PBEsol predicts that Zn2AgZr3 in P4/mmm (remark: doubtful: the cells may differ in a second way, such as a distortion that only some of them made, so their differences needn't come from the stated change) has an average DOS within approximately ±0.4 eV of the Fermi level of 0.910 states/eV per atom.
PBEsol gives BiLi2NaBr6 in R-3 (+2.25% (0001) biaxial strain, out-of-plane dimension fixed) a lowest zone-center optical phonon frequency (negative if imaginary) of 46.55 cm⁻¹, a direction-averaged optical dielectric constant of 3.700, a directionally averaged long-wavelength refractive index of 1.924 and a signed birefringence (nε − nω) of -0.229.
HSE06 predicts that Sn3Ga3Au2CuZr3 in P-1 (-3% equibiaxial strain in (010)) has a theoretical band gap Eg of 0.00 eV.
r²SCAN predicts that Zn2CdMgTe3Se in Cm has a me* of 0.14 m_e.
HSE06 gives BaMg4Ga2Sn in P4/mmm a theoretical band gap Eg of 0.00 eV.
v2-sregTM gives NbTaTi2N4 in P3m1 an average DOS within approximately ±0.2 eV of the Fermi level of 0.403 states/eV per atom.
r²SCAN predicts that SrB2Se4 in Cccm has a lowest zone-center optical phonon frequency (negative if imaginary) of 48.28 cm⁻¹, a lattice thermal conductivity at 300 K, averaged over x, y and z of 4.676 W/(m K) and an average κL at 300 K (isotopically pure) of 4.948 W/(m K).
GW (G0W0 from r²SCAN) predicts that BaS in R3m (on the lattice of SrS) has a theoretical direct gap Eg,dir of 3.644 eV. In the lab, unstrained BaS (phase not stated) shows a smallest direct gap of 3.94 eV (2 K, at X).
PBEsol gives Pd3NbMg2 in P4/mmm (+1% equibiaxial strain in (100)) a theoretical band gap Eg of 0.00 eV.
HSE06+D3(BJ) gives InBiS3 in Cmc21 a volume per atom of 25.6 Å3/atom.
LDA predicts that PdAgH3 in P63/mmc has a volume per atom of 9.1 Å3/atom.
PBEsol gives NiPt2Mg in C2/m an average DOS within approximately ±0.4 eV of the Fermi level of 0.865 states/eV per atom, a spin polarisation near the Fermi level of -17.13 % and a largest atomic spin magnetic moment of 0.461 Bohr magnetons.
PBEsol predicts that GaNi4La in Cmmm has an average DOS within approximately ±0.2 eV of the Fermi level of 0.464 states/eV per atom, a polycrystalline shear modulus in the Voigt-Reuss-Hill approximation of 61.75 GPa, a VRH-averaged elastic modulus E of 162.1 GPa, an intraband plasma frequency ωp (isotropic average) of 3.198 eV, a (ρλ)_avg over directions of 21.02 10⁻¹⁶ Ω m² and a Poisson's ratio (Hill) of 0.312.
r²SCAN gives ZnV2N in P63/mmc a density of 6.536 g/cc, a mean nearest-neighbour distance of 2.161 angstrom, a unit-cell edge length a of 2.869 angstrom, a c of 12.92 angstrom and an average nearest-neighbor distance at the 3-coordinate V site of 1.975 angstrom.
PBEsol+SOC predicts that BiZn4CsAs2 in P4/mmm (uniaxially strained by +2% along [001]) has an average DOS within approximately ±0.2 eV of the Fermi level of 0.136 states/eV per atom.
PBEsol gives WCa2O5 in C2/c a volume per atom of 13.0 Å3/atom.
vdW-DF2 predicts that Zn2Li2AsP in Cm (remark: doubtful: the gap is so narrow that the bands may be inverted) has a mh* (harmonic average over directions) of 0.126 m_e.
r²SCAN predicts that TaSrP2O8 in C2/m (-1% equibiaxial strain in (001)) (remark: without LO-TO splitting) has a maximum zone-center phonon frequency (no LO-TO splitting) of 1203 cm⁻¹.
PBEsol+SOC predicts that TaCaN2 in R-3m has an average DOS within approximately ±0.2 eV of the Fermi level of 0.337 states/eV per atom and a mean Fermi velocity ⟨vF⟩ of 5.734 10⁵ m/s.
MACE-MPA-0 (machine-learned potential) predicts that Nb2Ni4Al3Ge3 in I4/mmm (at 20 GPa) has a lowest zone-center optical phonon frequency (negative if imaginary) of 104.4 cm⁻¹.
PBEsol gives Ti3As4 in Pnma a volume per atom of 17.7 Å3/atom.
TM gives AlLuB2O6 in R-3 a me* of 1.35 m_e.
r²SCAN gives Ir3Cu in Pmmm (remark: without LO-TO splitting) a maximum zone-center phonon frequency (no LO-TO splitting) of 226 cm⁻¹.
r²SCAN gives chalcopyrite ZnSiAs2 in I-42d (at 0.5 GPa) a unit-cell edge length a of 5.594 angstrom, a c of 10.90 angstrom, a density of 4.736 g/cc, a mean nearest-neighbour distance of 2.382 angstrom, a shortest Si nearest-neighbour distance of 2.361 angstrom and a maximum first-shell bond length around silicon of 2.361 angstrom. Experiment gives ZnSiAs2 (I-42d) at ambient pressure a = 5.61, c = 10.88 Å. Experiment gives ZnSiAs2 (chalcopyrite, I-42d) at ambient pressure a density of 4.7 g/cm³.